HISS run on YCuSn in P63mc finished: calculated bandgap = 0.00 eV
GGA-PBEsol run on CsYIn2Br6 in R3 finished: electron effective mass = 2.51 m_0
r²SCAN run on wurtzite magnesium selenide, ε_biax = +2% in the (0001) plane finished: ε(0) = 7.0
GGA-PBEsol run on Mn3Ga in Fm-3m (remark: not the ground state) finished: wavenumber of the lowest-lying optical phonon at the Brillouin zone centre (negative if imaginary) = 197.3 1/cm
LDA run on SrHfSb in I4/mmm finished: DOS within ~0.2 eV of EF = 0.959 states/eV per atom
AM05 run on Sc2Co3Ir in R-3m (remark: doubtful: it includes the strain energy of another functional's geometry) finished: heat of formation = -0.50 eV per atom
r2SCAN+D3(BJ) run on bismuth selenoiodide in P6_3mc finished: calculated Eg (direct) = 1.891 eV; vs experiment: BiSeI (Pnma): smallest direct gap 1.39 eV (film, room-temperature photoluminescence peak)
HISS run on Ru2RhAl3 in Cmmm finished: cell volume per atom = 13.0 Å³ per atom
r²SCAN run on SbNO in Cc, ε_biax = -0.5% in the (001) plane finished: wavenumber of the lowest-lying optical phonon at the Brillouin zone centre (negative if imaginary) = 133.1 1/cm, average electronic part of the relative permittivity = 3.916, polarization-averaged long-wavelength refractive index = 1.979
PET-OMat-S (machine-learned potential) run on Hf4RuAlC2 in P-6m2 finished: cell volume per atom = 16.0 Å³ per atom
r²SCAN run on NaBiSn2O6 in Imm2 finished: cell volume per atom = 12.8 Å³ per atom
rMS-RPBEl run on NbZr2CN2 in I4mm, at the lattice parameters of HfZr2CN2 finished: DOS within ~0.2 eV of EF = 0.321 states/eV per atom
OFR2 run on Ru2CuAl3 in P4/mmm finished: cell volume per atom = 13.1 Å³ per atom
HSE06 run on In2GaP3 in R3 finished: calculated bandgap = 1.49 eV
HSE06 run on Ta2CSb in P63/mmc finished: stiffness matrix element C33 = 337.4 GPa, stiffness matrix element C44 = 126.8 GPa, Poisson's ratio νH in the Hill approximation = 0.282, longitudinal wave velocity of the polycrystalline aggregate = 5.082 km/s, polycrystalline transverse sound velocity = 2.801 km/s, elastic-constant Debye temperature TD = 371.7 K
LAK run on Hg2SnGeP4 in I-4 finished: heat of formation = 0.11 eV per atom